Calculated properties

crystal  symmetry  case  functional  remark  result  lab value
Heusler Ni₂MnSn  -  -  HSE  -  Ni spin moment 0.29 μ_B; Mn spin moment 4.16 μ_B  -
Mn2Al3Si3O11(OH)3  P21/m  -  r²SCAN0  -  computed smallest valence-to-conduction band separation at the same k-point 6.55 eV  -
corundum-type Mg₄Nb₂O₉  -  -  GGA-PBE  -  total (electronic + ionic) dielectric constant 14.8  static permittivity 12.4 (powder, microwave dielectric measurement)
rhenium chloride (ReCl₃)  R-3m, no. 166  -  GGA-PBEsol  it relaxed far from the starting structure  mean atomic volume 28.7 Å³ per atom  volume 26.13 Å³/atom (diffraction)
copper iron selenide (CuFeSe₂)  P-42m, no. 111  -  HSEsol  -  mean atomic volume 21.6 Å³ per atom  CuFeSe2 (P-42c): volume 21.12 Å³/atom (diffraction)
strontium niobium oxide (Sr₅Nb₄O₁₅)  P-3c1, no. 165  cell and ions relaxed in r2SCAN+rVV10  r²SCAN  -  high-frequency dielectric constant ε∞ 4.51  -
yttrium gallium garnet (Y₃Ga₅O₁₂)  -  -  revPBE+D3  -  mean atomic volume 11.8 Å³ per atom  volume 11.55 Å³/atom (diffraction)
barium magnesium tantalum oxide (Ba₃MgTa₂O₉)  P-3m1, no. 164  -  r²SCAN+rVV10, corrected for spin-orbit coupling  -  E_form -3.38 eV atom⁻¹  -